compound  symmetry  case  functional  volume [Å³/atom]  lab value
hexagonal RbCuS  P6_3/mmc  -  PET-OMat-S (machine-learned potential)  23.8  -
Cu2O  Pn-3m  +2.25% uniaxial strain along [111]  LDA+U  11.9  unstrained Cu2O (Pn-3m): volume = 12.97 Å³/atom (diffraction)
orthorhombic V5Zn  Cmmm  -  PET-OMAD-S (machine-learned potential)  13.0  -
tetragonal B7NP6  I-4m2  -2.4% uniaxial strain parallel to [001]  DFT (r2SCAN)  10.6  -
monoclinic SrCaAg4S4  C2/m  -  PET-OMAD-S+D3(BJ) (machine-learned potential)  19.6  -
orthorhombic Sr2Ru4Ge2AsP  Amm2  -  PET-OMAD-S (machine-learned potential)  18.3  -
hexagonal ReTe2  P6_3/mmc  -  DFT-LDA  24.7  -
trigonal InGa2Al3Sb6  P3m1  at a pressure of 4 GPa  MACE-MPA-0 (machine-learned potential)  28.8  -